Calculated properties

compound & symmetry & system & experiment & theory & result \\
\hline
Ti-Pd compound TiPd2 & I4/mmm & (103) facet & - & r2SCAN meta-GGA & WF 4.4 eV \\
TiSn2O4 (titanium tin oxide) & P42/mbc & - & - & r2SCAN+rVV10 & theoretical density 5.47 g/cm3; decomposition energy ΔEd (compound minus competing phases) 28 meV/atom; cohesive energy (E_coh) 5.58 eV per atom \\
(010) Li2CdGeO4 surface & Pmn21 & - & - & r2SCAN meta-GGA & IP 6.4 eV \\
FeCoAs4 & P2/m & (110) surface & - & r2SCAN meta-GGA & surface energy 1.1 J/m2 \\
ThB4 (thorium boride) & P4/mbm & - & volume = 10.83 Å³/atom (diffraction) & r2SCAN meta-GGA & average volume per atom 11 Å³ per atom \\
Ti6IrGa & Pm-3 & - & - & derived from VASP (r2SCAN) and from the RPA on formation and cohesion (on r2SCAN's orbitals) & random-phase approximation energy of formation relative to the DFT value 0.104 eV per atom \\
double perovskite Ca2MgWO6 & - & - & - & r2SCAN meta-GGA & modulus of elasticity in shear 87 GPa; Young's modulus 219 GPa \\
Sr2MnSi2O7 & P-421m & - & - & HSE06 hybrid DFT & calculated band-gap energy 4.3 eV \\
Zn2In2O5 (zinc indium oxide) & R3m & - & Zn2In2O5 (phase not stated): band gap = 2.9 eV (3.6e+20 carriers per cm³) & HSE06 hybrid DFT & calculated band-gap energy 2.5 eV \\
Sc2Se3 (scandium selenide) & Fddd & - & band gap = 2.13 eV & HSE06 hybrid DFT & calculated band-gap energy 1.5 eV \\
C14H12O3N4 & P21 & - & - & HSE06 hybrid DFT & calculated band-gap energy 2.5 eV \\
Ti-Nb-Mo compound Ti3Nb2Mo & P21/m & (102) facet & - & r2SCAN meta-GGA & surface energy 2.2 J/m2 \\
Mg3ZnS4 (magnesium zinc sulfide) & Pmn21 & - & - & HSE06 hybrid DFT & calculated minimum direct band gap 4.25 eV \\
Rh-Pt compound RhPt5 & C2/m & no spin & - & r2SCAN meta-GGA & heat of formation 0.0 eV per atom \\
BaLu2O4 (barium lutetium oxide) & Pnma & - & - & r2SCAN+rVV10 & bulk modulus B0 139 GPa \\
BaAs2P & C2 & - & - & diffusion Monte Carlo on cohesion (with LDA's fixed nodes) & E_coh (DMC) 3.48 eV per atom \\
CrTiO4 (chromium titanium oxide) & P21/c & - & - & r2SCAN meta-GGA & magnetic moment 0.3 μB per atom \\
InAsTe & Pnma & - & - & r2SCAN+rVV10 & bulk modulus B0 23 GPa \\
P4S9 & P21/c & - & P4S9 (phase not stated): density = 2.08 g/cm³ & r2SCAN+rVV10 & theoretical density 2.11 g/cm3; decomposition energy ΔEd (compound minus competing phases) 0 meV/atom; cohesive energy (E_coh) 3.43 eV per atom \\
LuSnSbO6 & P312 & - & - & DD-RSH-CAM with spin-orbit coupling & calculated DD-RSH-CAM direct–fundamental gap difference Eg,dir − Eg 0.00 eV \\
ilmenite-type KSbO3 & - & - & - & r2SCAN meta-GGA & heat of formation -1.8 eV per atom \\
Ta4Fe4Si7 & I4/mmm & (310) surface & - & r2SCAN meta-GGA & WF 4.6 eV \\
YAlO3 (yttrium aluminum oxide) & Pnma & (120) facet & - & r2SCAN meta-GGA & surface energy 1.8 J/m2 \\
CoAs2O4 & P42/mbc & - & - & PBEsol+DMFT at 600 K, paramagnetic & maximum root-mean-square z component of the instantaneous local moment in DMFT 2.90 Bohr magnetons; maximum persistent local magnetic moment along one axis in the paramagnetic state (DMFT) 2.87 Bohr magnetons; DMFT band gap in the paramagnetic phase 2.8 eV \\